Calculations on post-perovskite Ga$_2$O$_3$ with GFN1-xTB (tight binding) yield an E − E(R$\bar{3}$c) of 236.1 meV atom⁻¹. Calculations on CGe$_3$Sn$_8$ [P3m1, No. 156] (+3% biaxial strain in the (0001) plane, other dimensions held) with r2SCAN meta-GGA yield a density of states N(E) averaged over approximately E$_F$ ± 0.4 eV of 0.155 states/eV per atom, an E$_{strain}$ of 17.31 meV atom⁻¹ and a mean biaxial stress (tension positive) of 3.121 GPa. Calculations on IrGe [C2/m] with optPBE-vdW yield a mean atomic volume of 16.7 Å3/atom. In the lab, IrGe (Pnma) shows a volume of 15.37 Å³/atom (diffraction). With DFT (PBEsol), we obtain for Ag2Cu4Pt [Imm2] (+3.6% uniaxial strain along [100]) a theoretical bandgap energy of 0.00 eV. With MACE-MPA-0 (machine-learned potential), we obtain for Au3Sn [Pmmn] (remark: without LO-TO splitting) a maximum zone-center phonon frequency (no LO-TO splitting) of 118 cm⁻¹. With SCC-DFTB (tight binding), we obtain for Ag$_5$Si [Amm2, No. 38] (+3% uniaxial strain along [100]) a mean atomic volume of 19.1 Å3/atom. Calculations on As$_4$B$_2$In$_3$P [Imm2, No. 44] with TM yield a density of states N(E) averaged over approximately E$_F$ ± 0.2 eV of 0.053 states/eV per atom. With r2SCAN+rVV10, we obtain for Br$_5$HfITl$_2$ [I4mm, No. 107] an energy at which optical absorption first reaches 10 per micrometre of 3.271 eV, a reflectance R at λ = 589 nm of 16.59 %, a refractive index at 589 nm of 2.374, an optical constant k at λ = 589 nm of 0.000, a refractive index at 193 nm of 1.964 and an optical constant k at λ = 193 nm of 1.658. With r2SCAN meta-GGA, we obtain for ordered W$_{0.5}$Mo$_{0.5}$Pt [Cmmm, No. 65] a unit-cell parameter a of 5.432 Å, a length of lattice vector b of 8.283 Å, a unit-cell edge length c of 2.715 Å, a calculated density of 18.21 g/cm3 and a mean nearest-neighbor separation of 2.715 Å. Calculations on BiSbSe$_3$ [C2/m, No. 12] with HSE06 hybrid DFT (remark: doubtful: it includes the strain energy of another functional's geometry) yield a ΔE$_f$ of 0.09 eV per atom. With r2SCAN meta-GGA, we obtain for CsAlAsH [P3m1] (+2.4% biaxial strain in the (0001) plane) a theoretical direct gap E$_g$,dir of 2.016 eV. Calculations on W3TaS2Se4Te2 [P3m1] (P3m1 order with 4% unlike pairs) with HSE06+D3(BJ) (remark: doubtful: it includes the strain energy of another functional's geometry) yield a ΔE$_f$ of -0.61 eV per atom. With r2SCANh+SOC, we obtain for Pb4Sn2S3Se3 [Cm] (-1% biaxial strain in the (100) plane) a theoretical direct gap E$_g$,dir of 0.471 eV. Calculations on NaCl-type SSn (at 1.5 GPa) with MACE-MPA-0 (machine-learned potential) yield a mean atomic volume of 24.5 Å3/atom. In the lab, SSn (Fm-3m) at ambient pressure shows a volume of 24.39 Å³/atom (diffraction). With DFT (PBEsol), we obtain for Nb3Mn5Co3Zn [P3m1] (-1.5% uniaxial strain along [0001]) a theoretical bandgap energy of 0.00 eV. With DFT (PBEsol), we obtain for CrIrMnNi [Pmmm, No. 47] (remark: not the ground state; doubtful) a transverse elastic wave velocity in the polycrystal of 3.679 km s⁻¹ and a Θ$_D$ (elastic) of 539.6 K. With vdW-DF2, we obtain for Ba$_2$MoNbO$_6$ [Fm$\bar{3}$m, No. 225] (at 10 GPa) (remark: not the ground state) a density of states N(E) averaged over approximately E$_F$ ± 0.2 eV of 0.365 states/eV per atom and a spin polarization P close to the Fermi level of 16.08 %. With rev-vdW-DF2, we obtain for C$_2$H$_7$ClN$_4$O$_4$Se [P$\bar{1}$, No. 2] a theoretical direct gap E$_g$,dir of 2.800 eV. Calculations on BaIn$_2$O$_4$ [I4/mmm, No. 139] (on the lattice of SrIn2O4) with rev-vdW-DF2 yield an electron band mass of 0.27 m₀. With r2SCAN meta-GGA, we obtain for HfN$_6$Sc$_5$ [C2/m, No. 12] (-0.5% uniaxial strain along [100]) a distance from hafnium to the furthest atom in its first coordination sphere of 2.220 Å and a ⟨ε$_⊥$⟩ of 0.094 %. Calculations on PtRu$_2$Ti [P2$_1$/m, No. 11] with r2SCAN meta-GGA yield a density of states N(E) averaged over approximately E$_F$ ± 0.2 eV of 0.929 states/eV per atom. With r2SCAN meta-GGA, we obtain for La$_8$Pt$_2$S$_3$Se$_2$Te [C2/m, No. 12] (-1.5% biaxial strain in the (100) plane) a density of states N(E) averaged over approximately E$_F$ ± 0.4 eV of 0.618 states/eV per atom, an E$_{strain}$ of 6.781 meV atom⁻¹ and a mean biaxial stress (tension positive) of -2.741 GPa. With r2SCAN+rVV10, we obtain for AlTa$_3$ [P4/mmm, No. 123] a density of states N(E) averaged over approximately E$_F$ ± 0.2 eV of 0.607 states/eV per atom. Calculations on B2 HfRu [Pm$\bar{3}$m, No. 221] with r2SCAN meta-GGA yield a unit-cell parameter a of 3.225 Å, a calculated density of 13.84 g/cm3, a mean nearest-neighbor separation of 2.793 Å, a minimum first-shell coordination distance d$_{min}$ of Hf of 2.793 Å and a distance from hafnium to the furthest atom in its first coordination sphere of 2.793 Å. In experiments on it, a = 3.225 Å (diffraction).